DFT results

Zn$_{2}$MgSe$_{3}$ [P3m1] by PBE (remark: without LO-TO splitting) → highest-frequency Γ mode without LO–TO splitting 297 1/cm
beta′-ZnAg by PBE → density of states N(E) averaged over approximately E$_{F}$ ± 0.2 eV 0.253 states/eV per atom, mean carrier speed at the Fermi energy 13.94 10⁵ m/s, polycrystalline shear modulus in the Voigt-Reuss-Hill approximation 21.01 GPa, Hill-averaged Young's modulus 58.52 GPa, C11 95.83 GPa, C12 88.79 GPa [measured: C11 = 101.9 GPa (ultrasonic pulse-echo data of Matsuo 1980)]
L12 Ni$_{3}$Si, +2% biaxial strain in the (001) plane by GFN1-xTB (tight binding) → V/N 12.9 Å^3/atom
HgNaSb [P6$_{3}$/mmc] by PET-MAD-S 1.6+D3(BJ) (machine-learned potential) (remark: without LO-TO splitting) → highest-frequency Γ mode without LO–TO splitting 148 1/cm